Computed values

- trigonal YAgSe2 in #164: PET-OMat-S+D3(BJ) (machine-learned potential) atomic volume 23.2 Å^3/atom
- rhombohedral ordered Ge0.5Si3.5C in #160, at a pressure of 4 GPa: r²SCAN+SOC atomic volume 15.8 Å^3/atom
- orthorhombic strontium bromide in #62: DFT-LDA atomic volume 31.7 Å^3/atom; vs experiment: volume 37.65 Å³/atom (diffraction)
- orthorhombic BeHg2Te3 in #36: GGA-PBEsol atomic volume 29.5 Å^3/atom
- tetragonal LaZrGe in #129: optB86b-vdW atomic volume 25.1 Å^3/atom
- rhombohedral RbLaSTe in #160: PET-MAD-S 1.6 (machine-learned potential) atomic volume 35.4 Å^3/atom
- tetragonal TiVSi in #129, -1% uniaxial strain parallel to [100]: N12 atomic volume 14.1 Å^3/atom
- tetragonal SbNbO4 in #88: r²SCAN+D3(BJ)-ATM atomic volume 12.6 Å^3/atom; vs experiment: SbNbO4 (Pna21): volume 13.47 Å³/atom (diffraction)
- Sr2CuInO3S in P4/nmm: HSE atomic volume 16.3 Å^3/atom
- orthorhombic Zr3Ir2NiZnAl2 in #38: r²SCAN+SOC atomic volume 16.7 Å^3/atom
- monoclinic ordered Na0.5Li1.5BeTe2 in #8: HISS atomic volume 23.1 Å^3/atom
- Z-phase TaCrN in P4/nmm: r²SCAN atomic volume 11.0 Å^3/atom
- orthorhombic dipotassium ditelluride in #55: PET-OMAD-S (machine-learned potential) atomic volume 33.9 Å^3/atom; vs experiment: KTe (P63/mmc): volume 42.70 Å³/atom (diffraction)
- trigonal RaCd2Sb2 in #164: SCAN atomic volume 33.4 Å^3/atom
- tetragonal TiNiSi4 in #123, biaxial ε∥ = +1.6%, (100) plane: SCAN+rVV10 atomic volume 14.7 Å^3/atom
- Al2PAs in P3m1: HISS atomic volume 21.5 Å^3/atom
- orthorhombic GaAl2NAs2 in #44: r²SCAN atomic volume 18.1 Å^3/atom
- rhombohedral TaV2MoO6 in #146, at a pressure of 2.5 GPa: r²SCAN+rVV10 (remark: doubtful) atomic volume 10.8 Å^3/atom
- cubic ZrRhP in #216: GGA-PBEsol atomic volume 17.3 Å^3/atom
- rhombohedral thorium nitride fluoride in #166: optPBE-vdW atomic volume 16.0 Å^3/atom
- rhombohedral ordered Al0.5In1.5O3 in #146: DFT-LDA atomic volume 11.3 Å^3/atom
- orthorhombic Cs3Au2Br in #71, at a pressure of 1 GPa: HSE atomic volume 46.5 Å^3/atom
- BaS2O6 in R3: SevenNet-0+D3(BJ) (machine-learned potential) atomic volume 19.0 Å^3/atom
- cubic V6PtZn in #200: MACE-MPA-0 (machine-learned potential) atomic volume 13.7 Å^3/atom
- CaMg2NAs in P4/mmm: r²SCAN+D3(BJ) atomic volume 16.8 Å^3/atom
- orthorhombic Sc4As3S in #65: DFT-LDA atomic volume 18.6 Å^3/atom
- RbCsGaF5 in Pmmm: PET-MAD-S 1.6 (machine-learned potential) atomic volume 19.9 Å^3/atom
- monoclinic Pt3Ni2 in #12: HISS (remark: doubtful) atomic volume 14.1 Å^3/atom
- La4Ru4Si3Ge in I4mm: r²SCAN atomic volume 21.8 Å^3/atom
- tetragonal Ni2CuAl in #119: BEEF-vdW atomic volume 11.9 Å^3/atom
- orthorhombic aluminium niobate in #65, biaxial ε∥ = +1%, (100) plane: TM atomic volume 10.5 Å^3/atom
- tetragonal BaAgSi3 in #107: HSE atomic volume 20.9 Å^3/atom